At the HSE06+D3 level, Hf3PtS2Se6 [P2/m, #10] (-1% uniaxial strain along [010]) shows a volume per atom of 24 Å^3/atom.
At the r2SCAN+rVV10 level, HfTiSe3Te [Cm, #8] shows a volume per atom of 25 Å^3/atom.
According to r²SCAN, DyCuOSe [P4/nmm, #129] (-2.25% biaxial strain in the (100) plane) has a magnetization M of 1.2 Bohr magnetons per atom.
At the rev-vdW-DF2 level, trigonal Se (remark: doubtful: it relaxed to a cell whose proportions differ from the given one's by over 8%) shows an effective mass of electrons of 0.10 m_e.
At the HSEsol level, Ca3YNP2 [Immm, #71] shows a calculated direct gap E_g,dir of 1.586 eV.
According to PBEsol, Ca2LaAuSe4 [Cmmm] (remark: doubtful) has a directionally averaged hole effective mass (harmonic mean) of 0.416 m_e.
According to LDA, CuP2VS6 [P2/c, #13] (remark: not the ground state) has a magnetization M of 0.1 Bohr magnetons per atom.
According to EAM (force field), AgPtAu6 [I4/mmm] has a frequency of the lowest Γ-point optical mode (negative values denote imaginary frequencies) of 58.88 cm-1.
According to HSE06, SrTiH4 [R-3m, #166] (at 4 GPa) has a frequency of the lowest Γ-point optical mode (negative values denote imaginary frequencies) of 135.3 cm-1.
According to LAK, Nb7Si [I4/mmm, #139] has a volume per atom of 18 Å^3/atom.
At the PBEsol level, GeSiC [Ima2, #46] (at 3 GPa) shows a near-Fermi-level density of states (DOS, window half-width ≈ 0.2 eV) of 0.379 states/eV per atom.
At the HSE06 level, Ba2Pd6GaAs [R-3m, #166] (-1.5% uniaxial strain along [0001], other dimensions held) shows a strain energy of 1.657 meV atom⁻¹ and a σ (uniaxial, tension positive) of -1.595 GPa.
According to r2SCAN+D3(BJ)-ATM, MgZrGa6 [Cm, #8] (remark: doubtful: it includes the strain energy of another functional's geometry) has a ΔE vs. P4/mmm order of -2.202 meV atom⁻¹.
At the r²SCAN level, Sn2Ta2O7 [C2/m, #12] (+3% biaxial strain in the (001) plane) shows an a of 8.390 Å, a b-axis lattice constant of 7.095 Å, a unit-cell edge length c of 5.336 Å, a ρ of 7.453 g/cm3, an average nearest-neighbor distance of 1.947 Å and a minimum first-shell coordination distance d_min of Ta of 1.868 Å. Experiment gives unstrained Sn2Ta2O7 (sukulaite, Fd-3m) a density of 8.33 g/cm³ (synthetic).
At the r²SCAN level, Tl2Ga2S3Te [Pm, #6] shows a directionally averaged hole effective mass (harmonic mean) of 0.477 m_e.
According to HSE06+D3, C30H18 [C2/c, #15] (at 4 GPa) has an a of 20.92 Å, a b-axis lattice constant of 5.016 Å, a unit-cell edge length c of 15.74 Å, a ρ of 1.528 g/cm3, an average nearest-neighbor distance of 1.144 Å and a minimum first-shell coordination distance d_min of H of 1.077 Å. In the lab, C30H18 (C2/c) shows a = 22.535, b = 5.356, c = 16.749 Å (173.15 K, X-ray diffraction, on the paper's own axes).